Q: What does PET-MAD-S 1.6 (machine-learned potential) give for LaYBr₃Cl₃ in P6̄, hexagonal (+0.75% biaxial strain in the (0001) plane)?
A: The average volume per atom is 27.6 Å³/atom.

Task: estimate the PET-OMat-S (machine-learned potential) result for Mo₃ZrNb₂N₆ in P3m1, trigonal.
Answer: bulk elastic modulus 264 GPa

Task: estimate the DFT-PBE result for CsInPb2F6 in R3.
Answer: c33 20.77 GPa, c44 12.24 GPa, Poisson's ratio (Voigt–Reuss–Hill average) 0.307, polycrystalline longitudinal sound velocity 2.411 km s⁻¹, speed of sound (shear waves, polycrystal) 1.271 km s⁻¹ and Debye temperature from elastic constants 148.7 K

When NaAsSe2 (Pc) is measured, the band gap is 1.75 eV (powder, optical absorption edge).
Q: What does r2SCAN+rVV10 give for NaAsSe₂ in R3̄m, rhombohedral?
A: The calculated smallest valence-to-conduction band gap at the same k-point is 1.516 eV.

Task: estimate the DFT (LDA) result for Li₂AsTaO₆ in R3, rhombohedral.
Answer: average volume per atom 10.0 Å³/atom

Q: What does DFT (LDA) give for ordered Zr₀.₅Ti₀.₅N in P4/mmm, tetragonal?
A: The average volume per atom is 10.6 Å³/atom.

Q: What does rev-vdW-DF2 give for NbW₃Se₈ in P6̄m2, hexagonal (on the lattice of NbW3S8) (remark: doubtful)?
A: The density of electronic states g(E) within roughly 0.4 eV on either side of the Fermi level is 0.235 states/eV per atom.

Task: estimate the SevenNet-l3i5 (machine-learned potential) result for Al₃As₂Sb in C222₁, orthorhombic.
Answer: average volume per atom 26.1 Å³/atom

Task: estimate the DFT-PBEsol result for an atomically thin sheet of molybdenum(IV) sulfide.
Answer: ionisation energy 5.94 eV

Q: What does DFT-PBE give for La₂CoNi in R3m, rhombohedral (at 4 GPa)?
A: The dilatation ΔV/V is -10.13 %.

Task: estimate the SCAN result for antiperovskite Co3SnC in Pm-3m (spins ferromagnetic).
Answer: density of electronic states g(E) within roughly 0.2 eV on either side of the Fermi level 0.337 states/eV per atom, spin polarisation near the Fermi level -46.73 % and maximum local spin moment 1.015 μ_B

Q: What does MACE-MPA-0 (machine-learned potential) give for Hf₂ZrNbO₈ in P4̄m2, tetragonal (+1.5% uniaxial strain along [110])?
A: The strain-induced change in total energy is 3.285 meV/atom and the uniaxial tensile stress (negative in compression) is 6.174 GPa.